Simulation summary

GFN1-xTB (tight binding) run on orthorhombic SnSi3 (Fmm2), +2% uniaxial strain along [001] finished: cell volume per atom = 25.6 Å^3/atom
PET-MAD-S 1.6 (machine-learned potential) run on trigonal Sn2SiGe3 (P3m1), -1% biaxial strain in the (0001) plane finished: cell volume per atom = 25.9 Å^3/atom
PET-OMat-S (machine-learned potential) run on tetragonal Cu2PbNP (P4/mmm) finished: cell volume per atom = 16.4 Å^3/atom
PBEsol run on orthorhombic K4CuCrS4 (I222), -1% biaxial strain in the (001) plane finished: cell volume per atom = 24.7 Å^3/atom
PBE run on TiMoN (I41md), +1.6% biaxial strain in the (001) plane finished: cell volume per atom = 12.3 Å^3/atom
r²SCAN+D3(BJ) run on hexagonal NbReS2Se2 (P-6m2) finished: cell volume per atom = 19.9 Å^3/atom
LDA run on SnCSi6 (R3m) finished: cell volume per atom = 18.1 Å^3/atom
GFN1-xTB (tight binding) run on Nb4SSe7 (P3m1) finished: cell volume per atom = 17.3 Å^3/atom
PET-OMAD-S (machine-learned potential) run on tetragonal Ba2ZrTiO6 (P4mm), -1.5% biaxial strain in the (110) plane finished: cell volume per atom = 13.4 Å^3/atom
PET-MAD-S 1.6 (machine-learned potential) run on orthorhombic Ge3Si3N8 (Imm2) finished: cell volume per atom = 9.0 Å^3/atom
PBE run on orthorhombic Hf3TiO8 (C222), +1% biaxial strain in the (001) plane finished: cell volume per atom = 13.6 Å^3/atom
MACE-MPA-0 (machine-learned potential) run on MnFe2Ni3 (P4/mmm), -1% biaxial strain in the (001) plane finished: cell volume per atom = 11.4 Å^3/atom
PET-OMAD-S (machine-learned potential) run on tetragonal KLi3H8N4 (I-4) finished: cell volume per atom = 10.4 Å^3/atom
LDA run on YSc2N3 (C2/m) finished: cell volume per atom = 11.9 Å^3/atom
r2SCAN run on HfSn3O8 (I-42m), at 2.5 GPa finished: cell volume per atom = 11.2 Å^3/atom
SevenNet-0 (machine-learned potential) run on hexagonal Ti2Mo2C3Si (P63/mmc) finished: cell volume per atom = 11.8 Å^3/atom
PBE run on cubic LaPt3B (Pm-3m), at 4 GPa finished: cell volume per atom = 16.9 Å^3/atom
PBEsol run on silicon-II, +1.5% uniaxial strain along [110] finished: cell volume per atom = 15.1 Å^3/atom; vs experimental value: unstrained Si (Fd-3m): volume = 20.02 Å³/atom (diffraction)
PBE+D3(BJ) run on black arsenic finished: cell volume per atom = 21.7 Å^3/atom; vs experimental value: volume = 22.43 Å³/atom (diffraction)
GFN1-xTB (tight binding) run on SnGeSi4 (Imm2), -1.5% biaxial strain in the (001) plane finished: cell volume per atom = 23.5 Å^3/atom
PBEsol run on orthorhombic InGa2P2As (Imm2) finished: cell volume per atom = 22.6 Å^3/atom
LDA run on tetragonal YSc2Al2N5 (I4mm) finished: cell volume per atom = 10.8 Å^3/atom
r2SCAN run on rutile-type calcium bromide (P42/mnm) finished: cell volume per atom = 33.8 Å^3/atom; vs experimental value: CaBr2 (Pnnm): volume = 32.74 Å³/atom (diffraction)
GFN1-xTB (tight binding) run on Sn2Ge5C (P3m1) finished: cell volume per atom = 23.0 Å^3/atom
optB88-vdW run on β-strontium cyanamide (R-3m) finished: cell volume per atom = 17.4 Å^3/atom; vs experimental value: volume = 17.12 Å³/atom (293 K, diffraction)
PET-OMat-S (machine-learned potential) run on cubic Li3TaTe4 (Pm-3m) finished: cell volume per atom = 26.4 Å^3/atom
PBEsol run on monoclinic Mg2CdGe3O6 (Cm), at 9 GPa finished: cell volume per atom = 11.9 Å^3/atom
PBE run on hexagonal Ta7Fe6B2C6 (P6/m) finished: cell volume per atom = 11.2 Å^3/atom
PET-OMAD-S (machine-learned potential) run on tetragonal Li3AuBr4 (I4/mmm) finished: cell volume per atom = 21.0 Å^3/atom
PBEsol run on tetragonal MgAlSi (P4/nmm) finished: cell volume per atom = 17.8 Å^3/atom
PBEsol run on trigonal Cu2SnF6 (P-31m) finished: cell volume per atom = 13.4 Å^3/atom
GFN1-xTB (tight binding) run on alpha-germanium finished: cell volume per atom = 24.4 Å^3/atom; vs experimental value: volume = 22.64 Å³/atom (298 K, diffraction)